First-principles data

Cs5Ni2Fe3O10 in C2, monoclinic | r²SCAN+U | largest atomic moment: 3.64 μB | magnetisation: 0.00 T | lead of parallel spins over the best other order: -363 meV per magnetic atom
antimony telluride in Pbcn, orthorhombic | r2SCAN meta-GGA | volume: 35.8 Å³/atom [observed: Sb2Te3 (R-3m): volume = 31.97 Å³/atom (302 K, diffraction)]
Mn6GeSi(112) in P4/mmm, tetragonal | r2SCAN meta-GGA | surface energy: 1.60 J/m2
Ag2InGe in Cmmm, orthorhombic | r2SCAN meta-GGA | density: 8.37 g/cm³ | energy above competing phases: 166 meV/atom | cohesive energy: 2.88 eV/atom | states at Fermi level: 0.29 per eV per atom
Mg3BeFe8O16 in P6_3mc, hexagonal | r2SCAN meta-GGA | density: 4.52 g/cm³ | energy above competing phases: 48 meV/atom | cohesive energy: 5.30 eV/atom
ScGaO in P2_1/c, monoclinic | r2SCAN meta-GGA | formation energy: -2.29 eV/atom
Be2(BO3)(NO3) in Pma2, orthorhombic | r2SCAN meta-GGA | bulk modulus: 91 GPa
MgAlSb in P3m1 | r²SCAN+rVV10 | formation energy: -0.27 eV/atom
Nb5Te8 in P2/m | r²SCAN+rVV10 | magnetic moment: 0.00 μB/atom
Ba4Mn3O10 in Cmce | r2SCAN meta-GGA | volume: 14.0 Å³/atom
suredaite (PbSnS3) | r²SCAN+rVV10 | shear modulus: 23 GPa | Young's modulus: 57 GPa
Cu3GaO3 in P-1, triclinic | r2SCAN meta-GGA | formation energy: -0.94 eV/atom
RbFeSiO4 in P6_3, hexagonal | r²SCAN+U | bulk modulus: 55 GPa
Y3PdH5 in Pmmm, orthorhombic | r2SCAN meta-GGA | bulk modulus: 91 GPa
NaHg4SbTe3 in P-43m, cubic | r2SCAN meta-GGA | magnetic moment: 0.00 μB/atom
Mn3B2N in Cmmm, orthorhombic | r2SCAN meta-GGA | volume: 8.8 Å³/atom
Ni12AlO26 in R-3, rhombohedral | r2SCAN meta-GGA | theoretical band gap: 0.00 eV
vanadium disilicide in Fddd, orthorhombic | r2SCAN meta-GGA | formation energy: -0.44 eV/atom [observed: VSi2 (hexagonal, P6222): formation enthalpy = -125.6 kJ/mol]
Cd5SeS4 in R3m, rhombohedral | r²SCAN+rVV10 | formation energy: -0.77 eV/atom
Co2TiIn in Fm-3m, cubic | r2SCAN meta-GGA | formation energy: -0.27 eV/atom
MoSiO5 in P4/n | r2SCAN meta-GGA | shear modulus: 43 GPa | Young's modulus: 94 GPa
Cr4Co7Ga3 in R-3m, rhombohedral | r2SCAN meta-GGA | formation energy: -0.02 eV/atom
Mg2GaPN4 in Pmn2_1, orthorhombic | r²SCAN+rVV10 | volume: 10.9 Å³/atom
Nb4V3Mn11(20-21) in P-3m1, trigonal | r2SCAN meta-GGA | surface energy: 2.28 J/m2
Sr2CoSe4 in P2_1/c, monoclinic | r2SCAN meta-GGA | density: 5.17 g/cm³ | energy above competing phases: 54 meV/atom | cohesive energy: 4.08 eV/atom | states at Fermi level: 0.13 per eV per atom
Ba3Ru2P4 in P2_1, monoclinic | r2SCAN meta-GGA | volume: 26.2 Å³/atom
MgCO3·5H2O in P1 | r²SCAN+rVV10 | magnetic moment: 0.00 μB/atom
HgGeSb2 in Cmmm | r²SCAN+rVV10 | formation energy: 0.19 eV/atom
LiCaFeN2(11-20) in P3m1, trigonal | r2SCAN meta-GGA | ionization potential: 2.89 eV
NbSe5 in Cmcm | r²SCAN+rVV10 | formation energy: -0.48 eV/atom
olivine lithium nickel phosphate | HSE06 hybrid DFT | theoretical least direct gap: 5.63 eV | density: 3.87 g/cm³ | energy above competing phases: -7 meV/atom [observed: optical gap = 5.1 eV (powder, main absorption edge in diffuse reflectance)]
Th3P4-type Th3As4(100) | r²SCAN+rVV10 (remark: may be polar) | surface energy: 1.36 J/m2